| compound | space group | case | method | remark | result | observed |
|---|---|---|---|---|---|---|
| ordered Sc0.25In0.25Al0.5N | P3m1 | -1.5% (11-20) biaxial strain | DFT (PBE) | - | lowest optical phonon at the zone centre (negative if imaginary) 83.24 cm⁻¹; mean electronic relative permittivity 5.891; long-wavelength refractive index (mean over directions) 2.427 | - |
| Cs5SrCaP3 | I-4m2 | - | PET-OMat-S+D3(BJ) (machine-learned potential) | - | elastic constant C44 9.47 GPa; Poisson's ratio (Hill average) 0.277; longitudinal speed of sound in a polycrystal 3.029 km/s; transverse speed of sound in a polycrystal 1.682 km/s; elastic Debye temperature 166.5 K | - |
| anatase TiO2 | I41/amd | -1% biaxial strain in the (001) plane | DFT (PBEsol) | - | lowest optical phonon at the zone centre (negative if imaginary) 155.4 cm⁻¹ | - |
| rock-salt TiN | Fm-3m | - | GFN1-xTB (tight binding) | without LO-TO splitting | top optical phonon 286 cm-1 | - |
| AgIn4Ni6Pd | Pmm2 | (001)-plane biaxial strain: +2.25%, cell clamped out of plane | PET-OMAD-S (machine-learned potential) | - | energy relative to the unstrained cell 12.91 meV/atom; mean in-plane stress, positive in tension 5.389 GPa | - |
| YNbO4 | P2/c | started as Pc | DFT (PBEsol) | - | volume 12.0 Å³/atom | YNbO4 (C2/c): volume 12.36 Å³/atom (diffraction) |
| CuNi | Cmmm | - | DFT (PBE) | doubtful: it includes the strain energy of another functional's geometry | energy relative to the P4/mmm structure 15.43 meV/atom | - |
| CsN2NaSn | P-4m2 | - | DFT (PBE) | - | calculated band gap 0.00 eV | - |
| Y2ScInN4 | P4mm | - | DFT (PBEsol) | - | calculated band gap 0.33 eV | - |
| palladium | - | - | revPBE | - | density of states within about 0.2 eV of the Fermi level 2.273 states/eV per atom; mean Fermi velocity 2.685 10⁵ m/s; shear modulus (Hill average) 39.63 GPa; Young's modulus (Hill average) 109.5 GPa; elastic constant C11 181.7 GPa; elastic constant C12 139.5 GPa | shear modulus 43.5 GPa (fcc), Young's modulus 113 GPa (polycrystal, 291 K, cast, static or longitudinal vibrations), C11 227.1 GPa (cubic, single crystal), C12 176.1 GPa (fcc, 0 K) |
| Ir3SeTe5 | Cm | - | DFT (PBE) | - | volume 23.8 Å³/atom | - |
| AgCoMnF6 | P321 | - | PBE+U | - | net moment 0.78 μB/atom | - |